Simulation summary

[HSE06] rhombohedral AlMgNaF6 [#146]: calculated energy band gap = 9.63 eV
[r²SCAN] hexagonal Ga2Co3Gd [#191] (remark: the magnetic order is undecided): magnetic moment = 0.66 Bohr magnetons per atom
[r²SCAN] tetragonal WSrKCsO5 [#129]: magnetic moment = 0.00 Bohr magnetons per atom
[r2SCAN+rVV10] BaTeO3 [R3c]: magnetic moment = 0.00 Bohr magnetons per atom
[PBEsol+DMFT at 600 K with J = 0.1 eV and a fixed double counting] monoclinic Ti2Cs2Sb2O [#12], j: 0.1, double counting: fixed, kelvin: 600: relative DMFT spectral weight of the magnetic ions at the poorer gap edge (taken as 0 for no gap or a gap set by a wide band) = 0.0 %
[r2SCAN+rVV10] orthorhombic ThAc3PSe5 [#31]: ΔE_f = -2.19 eV/atom
[PBEsol, Reuss's bound at 300 K] orthorhombic BeSiO3 [#39]: PBEsol-calculated K_Reuss at 300 K = 80 GPa
[r²SCAN] orthorhombic SnAu2Na2 [#43]: calculated energy band gap = 0.00 eV
[r²SCAN] Cu3ZnSb2 [P-4m2]: ΔE_f = 0.08 eV/atom
[r²SCAN] hexagonal CdIrBa2 [#194]: ΔE_f = -0.21 eV/atom
[r²SCAN] LaPt2B2C [I4/mmm], (112) surface: surface energy = 1.10 J/m2
[HSE06] orthorhombic silver(II) fluoride [#64]: calculated lowest direct bandgap = 2.74 eV; vs measured: AgF2 (alpha-AgF2, Pbca): band gap = 2.2 eV (ceramic, spectroscopic ellipsometry)
[r²SCAN] NiTiN2 [I41/amd]: m*_e along the lightest axis = 1.44 m_e, electron effective mass in the heaviest direction = 5.21 m_e, m*_DOS,e = 2.28 m_e, splitting between the lowest and next conduction bands at the conduction band minimum = 0.17 eV, closest approach in energy of the next band to the lowest conduction band in the vicinity of the CBM = 0.11 eV, hole effective mass in the lightest direction = 0.53 m_e
[r2SCAN+U] rhombohedral tellurium trioxide [#167]: magnetic moment = 0.00 Bohr magnetons per atom
[derived from r2SCAN and from AFQMC on cohesion (with the RPA's size correction)] monoclinic aluminum arsenate [#13]: AFQMC cohesive energy density = 0.585 eV/Å³
[r2SCAN+U+rVV10] trigonal InFeZnO4 [#156]: calculated energy band gap = 1.97 eV
[r2SCAN+D3] rhombohedral Nb2TaS6 [#166]: magnetic moment = 0.00 Bohr magnetons per atom
[PBE] CsCuCrSe3 [Cmcm]: atomic volume = 25.6 Å3/atom
[r²SCAN] tetragonal Mn2LaKGe2 [#129]: maximum local magnetic moment = 3.94 Bohr magnetons, μ_0M_s = 0.00 T, absolute spin polarisation at the Fermi level = 0.0 %, E(lowest non-FM order) − E(FM) = -115 meV per magnetic atom
[r2SCAN+rVV10] monoclinic NiBO3 [#15]: calculated energy band gap = 0.00 eV
[r2SCAN+U fit to orders] hexagonal MnTlPO4 [#173], transition: Néel: Curie–Weiss temperature Θ_CW from exchange parameters fitted to magnetic orderings = -15 K
[PBE] PbSe [I4/mcm]: calculated energy band gap = 0.00 eV; vs measured: PbSe (phase not stated): band gap = 0.26 eV (300 K, thermal band gap)
[HSE06] trigonal potassium aluminum sulfate [#147]: calculated energy band gap = 8.09 eV
[r²SCAN] hexagonal HgSrO2 [#193]: atomic volume = 18.5 Å3/atom; vs measured: HgSrO2 (P3221): volume = 20.14 Å³/atom (diffraction)
[r2SCAN+rVV10] triclinic BaTaO5H3 [#1]: G = 45 GPa, Young's modulus E = 113 GPa
[PBE] rhombohedral beryllium diboride [#166]: atomic volume = 6.8 Å3/atom
[r²SCAN] CuV2O6 [I4122]: magnetic moment = 0.11 Bohr magnetons per atom
[r2SCAN+rVV10] orthorhombic technetium tetrachloride [#64]: calculated lowest direct bandgap = 0.97 eV
[r2SCANh] cubic PbTiO3 [Pm-3m]: atomic volume = 12.1 Å3/atom; vs measured: PbTiO3 (P4mm): volume = 12.63 Å³/atom (diffraction)
[PBE] orthorhombic Ni3Y2B6 [#65]: magnetic moment = 0.00 Bohr magnetons per atom
[r2SCAN+U] monoclinic Cr2OF3 [#5]: maximum local magnetic moment = 2.99 Bohr magnetons, μ_0M_s = 0.00 T, E(lowest non-FM order) − E(FM) = -14 meV per magnetic atom
[the Bethe-Salpeter equation (on r2SCAN's bands)] monoclinic BBO [#14]: lowest singlet exciton binding energy from the Bethe–Salpeter equation = 1.484 eV, splitting between the lowest singlet and the first non-dark singlet = 328 meV, singlet–triplet exchange splitting of the lowest exciton = 159.7 meV